Al3Cu2Ni2 [R3m]
functional: HSE06
calculated band gap E_g: 0.0 eV

Ni4Sn2Sr [I4/mcm], (101) slab, 10.9 Å film
functional: HSE06
calculated band gap E_g: 0.0 eV

Ge2Mn [Fmmm]
functional: HSE06
calculated band gap E_g: 0.0 eV

RuV7 [I4/mmm], (100) slab, 10.5 Å film
functional: PBEsol
calculated band gap E_g: 0.0 eV

Ag3PS4 [Pmn21]
functional: r2SCAN
calculated band gap E_g: 1.6 eV
observed: optical gap = 2.43 eV (at room temperature, by diffuse reflectance)

AlCu2InSe4 [I-42m]
functional: HSE12
calculated band gap E_g: 1.6 eV

OSc2 [P-3m1], (11-20) slab, 6.4 Å film
functional: r2SCAN
calculated band gap E_g: 0.0 eV

Nb2O6Sr [P-31m]
functional: HSE06
calculated band gap E_g: 5.4 eV
observed: Nb2O6Sr (P21/c): band gap = 4.18 eV (powder, UV-vis diffuse reflectance absorption edge)

H2O5V2 [C2/m], (100) slab, 6.0 Å film
functional: HSE06
calculated band gap E_g: 2.3 eV
observed: H2O5V2 (C2/m): optical gap = 1.2 eV (nanostructure, absorption onset from reflectance)

Al4BaGa2 [Cmmm], (110) slab, 8.6 Å film
functional: HSE06
calculated band gap E_g: 0.0 eV

HKS [Cmcm], (100) slab, 4.6 Å film
functional: WC
calculated band gap E_g: 3.4 eV

Cu3Pd2Y2 [C2/m], (100) slab, 13.3 Å film
functional: PBEsol
calculated band gap E_g: 0.0 eV